Calculations on orthorhombic NbPdPt (#44) (constrained to the NbCoPd lattice) with SCAN+rVV10 yield a density of states within about 0.2 eV of the Fermi level of 0.493 states/eV per atom and a mean Fermi velocity of 4.803 10⁵ m/s. With hybrid DFT (HSE06), we obtain for tetragonal Hf$_2$ZrTiO$_8$ (#121) a calculated smallest direct gap of 5.286 eV. Measurements on unstrained ZrSi (Cmcm) find a volume of 17.49 Å³/atom (diffraction). With hybrid DFT (HSE06), we obtain for β-ZrSi (Cmcm) (+2% biaxial strain in the (010) plane) a volume of 18.0 Å³/atom. Experimentally, LaZn (Pm-3m) has a = 3.75 Å (B2 (CsCl type)). With DFT (PBEsol), we obtain for cubic LaZn (#221) a density of 6.755 g/cm³, a mean distance to the nearest neighbour of 3.195 Å, a lattice constant a of 3.689 Å and a mean distance from the La site to its 8 nearest neighbours of 3.195 Å. Calculations on tetragonal SrLa$_2$S$_2$H$_4$ (#139) (constrained to the SrAc$_2$S$_2$H$_4$ lattice) with DFT (r2SCAN) yield a lowest optical phonon at the zone centre (negative if imaginary) of 68.01 cm⁻¹. Calculations on cubic Ti$_6$PdPt (#200) with DFT (r2SCAN) yield a lowest optical phonon at the zone centre (negative if imaginary) of 124.1 cm⁻¹. Calculations on tetragonal Zr$_2$TiRh (#123) with DFT (PBEsol) yield a density of states within about 0.2 eV of the Fermi level of 1.314 states/eV per atom, a mean Fermi velocity of 2.658 10⁵ m/s, a shear modulus (Hill average) of 45.50 GPa, a Young's modulus (Hill average) of 122.8 GPa, an elastic constant C11 of 185.6 GPa and an elastic constant C12 of 119.0 GPa. With WC, we obtain for tetragonal CaCuO$_2$ (#123) (ε_[110] = +0.75%, uniaxial) a density of states within about 0.2 eV of the Fermi level of 0.178 states/eV per atom and a mean Fermi velocity of 6.631 10⁵ m/s. Calculations on tetragonal KLi$_2$SeCl (#107) with PET-OMAD-S (machine-learned potential) yield a lowest optical phonon at the zone centre (negative if imaginary) of 77.13 cm⁻¹. With sX-LDA, we obtain for orthorhombic VClBr$_3$ (#31) (at 3 GPa) a magnetic moment of 0.20 μB/atom. Calculations on trigonal HfZrN$_2$ (#164) with DFT (r2SCAN) yield a volume of 11.8 Å³/atom. With HSEsol, we obtain for rhombohedral InAl$_4$N$_2$As$_3$ (#160) a volume of 18.1 Å³/atom.